1. B2 VMn: PET-OMat-S (machine-learned potential) average volume per atom 11.9 Å3/atom [measured: volume = 12.19 Å³/atom (diffraction)]
2. HfSi$_4$Ge$_2$C$_7$ (space group #8): r²SCAN average volume per atom 11.5 Å3/atom
3. BaSrZrS$_2$Te$_2$ (space group #63): GGA-PBEsol average volume per atom 29.6 Å3/atom
4. Be$_2$SnGeP$_4$ (space group #82): r²SCAN average volume per atom 18.7 Å3/atom
5. δ-TaNO: r²SCAN average volume per atom 13.1 Å3/atom [measured: TaNO (P21/c): volume = 10.76 Å³/atom (diffraction)]
6. LaAlO3 (space group Imma): GGA-PBEsol average volume per atom 10.8 Å3/atom [measured: LaAlO3 (Pm-3m): volume = 11.08 Å³/atom (diffraction)]
7. V$_4$AgGaC$_2$ (space group #187): r²SCAN average volume per atom 12.1 Å3/atom
8. Ag$_6$CdHg$_2$Sn$_3$S$_6$Se$_6$ (space group #1): GGA-PBEsol average volume per atom 25.6 Å3/atom
9. ZnO (space group #61): HSE average volume per atom 12.5 Å3/atom [measured: ZnO (P63mc): volume = 11.80 Å³/atom (diffraction)]
10. DyCd (space group Pm-3m): MACE-MPA-0 (machine-learned potential) average volume per atom 26.3 Å3/atom
11. Mo2S2SeTe (space group C2/m): r2SCAN+rVV10 average volume per atom 20.9 Å3/atom
12. SrCa$_3$Pd$_4$P$_4$ (space group #25): GGA-PBEsol average volume per atom 19.9 Å3/atom
13. KNa2H3Cl6 (space group C2/m): HSE average volume per atom 25.9 Å3/atom
14. TiWCr$_2$N$_2$ (space group #99): r²SCAN average volume per atom 10.4 Å3/atom
15. Ru2Al3 (space group I4/mmm): r²SCAN average volume per atom 13.5 Å3/atom
16. TaRh$_6$Pt$_5$ (space group #65): r²SCAN average volume per atom 14.6 Å3/atom
17. Zr3Fe2Au (space group P4/mmm): EAM (force field) average volume per atom 17.6 Å3/atom
18. AlIn$_3$As$_4$ (space group #215): PET-MAD-S 1.6 (machine-learned potential) average volume per atom 26.9 Å3/atom
19. gittinsite (CaZrSi$_2$O$_7$): rigid-ion Morse (force field) average volume per atom 12.6 Å3/atom [measured: volume = 12.38 Å³/atom (diffraction)]
20. YZr3 (space group P63/mmc): GGA-PBEsol average volume per atom 24.1 Å3/atom
21. LiCd2GaSe2S2 (space group Fmm2): r2SCAN-L average volume per atom 24.4 Å3/atom
22. GaAlBAs$_2$P (space group #5): PET-OMAD-S (machine-learned potential) average volume per atom 18.6 Å3/atom
23. HfPdCuGa (space group #216): GGA-PBEsol average volume per atom 15.2 Å3/atom
24. GaAlInN$_3$ (space group #9): GGA-PBEsol average volume per atom 12.3 Å3/atom
25. TaV$_3$Se$_{10}$ (space group #6): HSE06+D3 average volume per atom 30.4 Å3/atom
26. Pb5SSe3Te (space group I4mm): r²SCAN average volume per atom 30.4 Å3/atom
27. Mo$_3$Al$_4$ (space group #139): r²SCAN average volume per atom 15.2 Å3/atom
28. SrCu$_2$Si$_2$ (space group #139): PET-OMat-S (machine-learned potential) average volume per atom 17.4 Å3/atom [measured: volume = 17.64 Å³/atom (diffraction)]
29. CaVGe$_3$ (space group #194): r2SCAN+D3(BJ)-ATM average volume per atom 18.4 Å3/atom
30. Pb$_{12}$S$_{10}$TeSe (space group #12): r²SCAN average volume per atom 27.6 Å3/atom
31. Ni5AgAu2In16 (space group I222): SevenNet-l3i5 (machine-learned potential) average volume per atom 20.4 Å3/atom
32. KNaC2 (space group Pnma): r²SCAN average volume per atom 19.1 Å3/atom